Simulation summary

ordered PbZr₀.₅Ti₀.₅O₃ (space group P4mm, tetragonal), +2.4% biaxial strain in the (001) plane, other dimensions held; DFT-LDA; E(ε) − E(0) 15.21 meV atom⁻¹; mean in-plane stress (negative in compression) 7.519 GPa
ordered LiTa₀.₅Nb₀.₅O₃ (space group P4/m, tetragonal); GGA-PBEsol; hole conductivity effective mass (directional harmonic mean) 1.725 m0
cubic perovskite RbZnF₃, +1.5% biaxial strain in the (111) plane, other dimensions held; GGA-PBE; static εr 10.9
ordered Al₀.₅In₁.₅O₃ (space group R3, rhombohedral), +0.8% biaxial strain in the (0001) plane; GGA-PBE; volume per atom 12.0 Å^3/atom
HfTaTe₄, 2D sheet; GGA-PBE; E_vac − EF 4.45 eV
cubic MoC (space group Fm3̄m, cubic), on the lattice of NbC; LDA (VWN); net magnetic moment μ 0.00 μB/atom
BiAl3O6 (space group R3); SevenNet-0+D3(BJ) (machine-learned potential); volume per atom 9.9 Å^3/atom
cubic ZnS; r²SCAN; formation energy per atom -0.98 eV atom⁻¹ [observed: formation enthalpy = -202.92 kJ/mol (sphalerite, 298.15 K)]
PbAsSe, 2D sheet; r2SCAN+rVV10 (remark: doubtful: it includes the strain energy of another functional's geometry); formation energy per atom 0.07 eV atom⁻¹
CdMnVO4 (space group Cmcm); PBE+U; formation energy per atom -1.98 eV atom⁻¹
SnZrO₃ (space group Pm3̄m, cubic); GGA-PBE; effective mass of electrons 0.25 m0
ordered In₀.₇₅Ga₀.₂₅P₀.₂₅As₀.₇₅ (space group Pmm2, orthorhombic); r²SCAN; formation energy per atom -0.38 eV atom⁻¹
ordered MoSSe₀.₅Te₀.₅ (space group P3m1, trigonal), -3% biaxial strain in the (0001) plane, other dimensions held; rev-vdW-DF2; theoretical energy band gap 0.36 eV
SrAg2Si2 (space group I4/mmm), at 2 GPa; GGA-PBE; electronic DOS in a window of about ±0.2 eV centered on the Fermi energy 0.291 states/eV per atom
Ga4P2AsSb (space group Cm); r²SCAN (remark: doubtful: it includes the strain energy of another functional's geometry); formation energy per atom -0.39 eV atom⁻¹
ordered Mg₀.₇₅Zn₀.₂₅O (space group Cmmm, orthorhombic), +2.4% biaxial strain in the (001) plane, other dimensions held; GGA-PBEsol; minimum optical phonon frequency ω_min at the Γ point (imaginary modes negative) 142.3 cm-1; average high-frequency dielectric constant 3.687
ordered Sn₀.₂₅Ge₀.₅Si₀.₂₅O₂ (space group C2, monoclinic); rigid-ion Morse (force field); polycrystalline shear modulus in the Voigt-Reuss-Hill approximation 20.54 GPa; aggregate Young's modulus Y (VRH) 32.60 GPa
ordered Ba₀.₅Sr₀.₅TiO₃ (space group P4/mmm, tetragonal), -2% biaxial strain in the (110) plane; PET-MAD-S 1.6 (machine-learned potential); E(ε) − E(0) 11.90 meV atom⁻¹; mean in-plane stress (negative in compression) -7.969 GPa
Ba₂SrTi₃O₉ (space group P4mm, tetragonal); PET-MAD-S 1.6 (machine-learned potential); volume per atom 12.6 Å^3/atom
Co2Ag3Ru (space group P2/m); PET-OMat-S (machine-learned potential); K0 118 GPa
GeBi₂S₂Te₂ (space group I4̄m2, tetragonal); GGA-PBEsol; formation energy per atom -0.06 eV atom⁻¹
HfPtSe4 (space group C2/m), -2% biaxial strain in the (100) plane; r2SCAN+rVV10; longest Se–X distance (X = first-shell neighbor) 2.654 angstrom; lattice strain Δd/d0 of the (100) planes 1.776 %
Ni3In2Sb2 (space group Cm); GGA-PBE; electronic DOS in a window of about ±0.2 eV centered on the Fermi energy 0.463 states/eV per atom
NbV₂MoSe₆ (space group R3, rhombohedral); r²SCAN (remark: doubtful); net magnetic moment μ 0.28 μB/atom
ordered K₀.₅Li₀.₅TaO₃ (space group R3m, rhombohedral); GGA-PBE (remark: without LO-TO splitting); highest phonon wavenumber at q = 0 (without LO–TO splitting) 903 cm-1
Li4Co3OF8 (space group Cm), -1% biaxial strain in the (100) plane; GGA-PBEsol; volume per atom 9.2 Å^3/atom
HgTe (space group P3221), +0.75% biaxial strain in the (0001) plane; GW (G0W0 from PBE); theoretical smallest valence-to-conduction band gap at the same k-point 0.881 eV [observed: unstrained HgTe (F-43m): band gap = 0 eV (a semimetal, at an unstated temperature)]
tetragonal Cu₂HgI₄, +2.4% biaxial strain in the (100) plane, other dimensions held; GGA-PBEsol; effective mass of electrons 0.16 m0
Mg₂AsI (space group P3m1, trigonal), -2.25% biaxial strain in the (10-10) plane, other dimensions held; GGA-PBEsol; E(ε) − E(0) 9.770 meV atom⁻¹; mean in-plane stress (negative in compression) -2.651 GPa
Ge₉C (space group R3m, rhombohedral); r²SCAN (remark: doubtful: it includes the strain energy of another functional's geometry); formation energy per atom 0.28 eV atom⁻¹
β-FeB (space group Pnma), no spin; GGA-PBE; electronic DOS in a window of about ±0.2 eV centered on the Fermi energy 1.256 states/eV per atom
Mn₆IrPt (space group P6̄m2, hexagonal), +1% biaxial strain in the (0001) plane; DFT-LDA (remark: doubtful: it includes the strain energy of another functional's geometry); E(ε) − E(0) 19.29 meV atom⁻¹